{"compound": "RbOsF6", "space_group": "R-3m", "method": "HSE06", "atomic volume [Å^3/atom]": 17.7}
{"compound": "Sn3S5Se", "space_group": "P31m", "system": "-1.5% (0001) biaxial strain", "method": "r2SCAN+D3(BJ)", "atomic volume [Å^3/atom]": 23.2}
{"compound": "ordered In0.75Ga0.25Sb0.25As0.75", "space_group": "Amm2", "system": "+3.6% (100) biaxial strain", "method": "SG4", "atomic volume [Å^3/atom]": 29.6}
{"compound": "Mg2LaGdSc4Pt4", "space_group": "C2/m", "method": "MACE-MPA-0 (machine-learned potential)", "atomic volume [Å^3/atom]": 21.6}
{"compound": "SiS2", "space_group": "I4/mcm", "method": "PET-OMat-S (machine-learned potential)", "atomic volume [Å^3/atom]": 18.1, "measured": "SiS2 (I-42d): volume 21.34 Å³/atom (diffraction)"}
{"compound": "Ca4AsSe2Cl", "space_group": "I4/mmm", "method": "PBEsol+D3", "atomic volume [Å^3/atom]": 24.9}
{"compound": "VGeW", "space_group": "I4mm", "method": "optB86b-vdW", "atomic volume [Å^3/atom]": 14.6}
{"compound": "Y3AuAl3Si2", "space_group": "P-62m", "method": "HSEsol", "atomic volume [Å^3/atom]": 19.3}